Simulation summary

According to optB88-vdW, GeSi11C2 (space group Cm) has a N(E) within ~0.4 eV of EF of 0.053 states/eV per atom.
According to DFT (LDA), B substituting for O in Y6In2CO (space group Fm-3m) (1 in 4) has a N(E) within ~0.4 eV of EF of 0.391 states/eV per atom.
At the DFT-PBEsol level, aluminum substituting for germanium (site 2 of 4) in orthorhombic zirconium copper germanide (Zr2CuGe4) (space group #63) (12.5% Al substitution) shows a N(E) within ~0.4 eV of EF of 0.340 states/eV per atom.
At the v2-sregTM level, chlorine substituting for phosphorus (next to 6 Cr and 3 Nb) in trigonal niobium chromium phosphide (NbCrP) (space group #157) (1/9 substitution) shows a N(E) within ~0.4 eV of EF of 0.741 states/eV per atom, a spin polarization near the Fermi level of 5.05 %, a net spin magnetization integrated over the cell of 4.303 μB and a largest on-site spin moment of 1.142 μB.
According to DFT-HSE06, hafnium substituting for tantalum in tetragonal TaRuPd2 intermetallic (space group #123) (1/8 substitution) has a N(E) within ~0.4 eV of EF of 0.500 states/eV per atom.
Measurements on Co2FeSi (L2_1 full Heusler, Fm-3m) find an ordered moment of 2.6 μB (for Fe, 300 K, XMCD at L2). According to DFT-PBEsol, cubic cobalt iron silicide (Co2FeSi) (space group #221) has a N(E) within ~0.4 eV of EF of 0.833 states/eV per atom, a spin polarization near the Fermi level of -53.67 % and a largest on-site spin moment of 2.715 μB.
At the DFT (LDA) level, rhombohedral BaCaCuAl intermetallic (space group #160) shows a N(E) within ~0.4 eV of EF of 0.860 states/eV per atom.
According to optB88-vdW, monoclinic SnPtS3Te (space group #8) has a N(E) within ~0.4 eV of EF of 0.165 states/eV per atom.